Simulation summary

Compound & Space group & System & Functional & Remark & Average volume per atom [Å³ per atom] & experimental value \\
\hline
La2Pd4In3Si & P-4m2 & - & GGA-PBEsol & - & 21.3 & - \\
tetragonal scheelite BVO & I4$_1$/a, no. 88 & - & PET-OMAD-S+D3(BJ) (machine-learned potential) & - & 12.3 & BiVO4 (Pbcn): volume 13.46 Å³/atom (diffraction) \\
potassium hexafluoroantimonate(V) (KSbF$_6$) & Fm$\bar{3}$m, no. 225 & +1.5% uniaxial strain along [001] & r²SCAN & - & 23.2 & - \\
MnAuNiAl & Pmmm, no. 47 & - & HISS & not the ground state; doubtful: it relaxed to a cell whose proportions differ from the given one's by over 8% & 14.8 & - \\
W$_8$Al & Immm, no. 71 & - & SevenNet-0 (machine-learned potential) & - & 16.1 & - \\
Ca$_2$Zn$_4$AlGa$_3$ & C222, no. 21 & - & HSEsol & - & 18.7 & - \\
HgZn4S3Se2 & Imm2 & +1.2% biaxial strain in the (100) plane & HSE & - & 22.7 & - \\
Ti$_2$HfVN$_4$ & R3m, no. 160 & -3% biaxial strain in the (0001) plane & MACE-MPA-0 (machine-learned potential) & - & 9.6 & - \\
Cu2TeI6 & R-3 & - & optB88-vdW & - & 37.5 & - \\
Nb$_2$Ni & Cmmm, no. 65 & Amm2 order & r²SCAN & - & 15.5 & - \\
SrPdZnAsSb & P4/nmm & - & r²SCAN & - & 22.3 & - \\
NbS3-I & P-1 & +1.6% biaxial strain in the (001) plane & HSE06+D3 & - & 19.5 & - \\
SrLa2Al2Ge4 & P1 & Cm order & PET-MAD-S 1.6 (machine-learned potential) & - & 23.5 & - \\
BeZnTe$_2$ & Pm, no. 6 & Pm order with 58% unlike pairs & r²SCAN & - & 25.5 & - \\
Mg$_3$WNi$_{12}$ & P4/mmm, no. 123 & - & SevenNet-l3i5 (machine-learned potential) & - & 12.0 & - \\
Ir$_8$Li$_3$HgGe$_4$ & I4/mmm, no. 139 & - & PET-OMAD-S (machine-learned potential) & - & 13.7 & - \\